Q: What does DFT-PBEsol give for BaCuSO6 (P312)?
A: The volume is 13 Å³ per atom.

Task: estimate the PET-OMAD-S (machine-learned potential) result for Ta2ZrTiSi4 (Pm).
Answer: volume 15 Å³ per atom

Q: What does EAM (force field) give for TiCu3 (Pm-3m)?
A: The volume is 13 Å³ per atom.

Task: estimate the DFT-r2SCAN result for MgSc2Fe (P4/mmm).
Answer: volume 19 Å³ per atom

Task: estimate the DFT (LDA) result for TiTaFeCo (F-43m) (-3% biaxial strain in the (001) plane).
Answer: volume 13 Å³ per atom

Task: estimate the DFT-PBEsol result for Ti6CoNi (P-6m2).
Answer: volume 15 Å³ per atom

Task: estimate the DFT-HSE06 result for Hf3Cu2AgS8 (R-3m).
Answer: volume 20 Å³ per atom

Q: What does r2SCAN+D3(BJ) give for HfSn2Te6 (C2/m)?
A: The volume is 32 Å³ per atom.

Q: What does DFT-PBEsol give for RuPtCoAl3 (P4mm) (+3% biaxial strain in the (001) plane)?
A: The volume is 13 Å³ per atom.

Task: estimate the EAM (force field) result for ZrTaCoNi3 (Cm) (Cm order with 33% unlike pairs).
Answer: volume 13 Å³ per atom

Task: estimate the GFN1-xTB (tight binding) result for Nb8Fe (I4/mmm).
Answer: volume 18 Å³ per atom

Q: What does BLYP give for K2NiF4-type Rb2ZnF4?
A: The volume is 18 Å³ per atom.

Q: What does DFT-r2SCAN give for Mg2Al3GaTe8 (C2)?
A: The volume is 33 Å³ per atom.

Task: estimate the DFT-HSE06 result for CuAgGa4As2Te4 (C222).
Answer: volume 27 Å³ per atom

Task: estimate the HISS result for Rh3Ni3Ru2Al8 (P4/mmm) (+0.5% biaxial strain in the (001) plane).
Answer: volume 13 Å³ per atom

Task: estimate the LAK result for Fe3Co4Sn (P4/mmm).
Answer: volume 13 Å³ per atom

Q: What does HSE06+D3 give for C6H10Cl4N4Sn (P-1)?
A: The volume is 14 Å³ per atom.

Q: What does r2SCAN+rVV10 give for C20H8I2Mn2O8S2 (P-1)?
A: The volume is 14 Å³ per atom.

Q: What does DFT-r2SCAN give for Ti6Al3C2N (P6322) (-0.75% biaxial strain in the (0001) plane)?
A: The volume is 13 Å³ per atom.

Q: What does PET-OMat-S (machine-learned potential) give for MgZn3STe3 (Amm2) (+1% uniaxial strain along [100])?
A: The volume is 28 Å³ per atom.

Task: estimate the rev-vdW-DF2 result for CdSn2S3 (Cmcm).
Answer: volume 23 Å³ per atom

Q: What does DFT-r2SCAN give for Ti3PtSi4 (Pm) (+0.75% uniaxial strain along [001])?
A: The volume is 15 Å³ per atom.

Q: What does PBEsol+D3(BJ) give for CsSnI2Br (Pmmm)?
A: The volume is 40 Å³ per atom.

Task: estimate the SCAN result for chalcopyrite CuBSe2 (at 6 GPa).
Answer: volume 16 Å³ per atom

Task: estimate the DFT-HSE06 result for Ca2In (Cmcm) (remark: doubtful: the cell's symmetry or starting geometry may have kept it from a lower structure).
Answer: volume 34 Å³ per atom
Measurements on Ca2In (Pnma) find a volume of 32.53 Å³/atom (diffraction).

Task: estimate the DFT-PBEsol result for La2NiSb (Pnma).
Answer: volume 27 Å³ per atom

Task: estimate the HSE03 result for SrMoO3 (Imma) (-1.6% biaxial strain in the (001) plane).
Answer: volume 12 Å³ per atom

Task: estimate the DFT-PBEsol result for Sr3CaO4 (Cmmm).
Answer: volume 16 Å³ per atom

Q: What does DFT-HSE06 give for ordered Ge0.125Si0.875 (R-3m) (+2.4% biaxial strain in the (0001) plane)?
A: The volume is 22 Å³ per atom.

Q: What does PET-OMat-S (machine-learned potential) give for Ni2CoSn (F-43m)?
A: The volume is 13 Å³ per atom.

Task: estimate the DFT-PBEsol result for CsRb2ReO4 (I-4) (-2.4% uniaxial strain along [110]).
Answer: volume 22 Å³ per atom

Q: What does SevenNet-0 (machine-learned potential) give for CuAgAl2Te4 (P1)?
A: The volume is 30 Å³ per atom.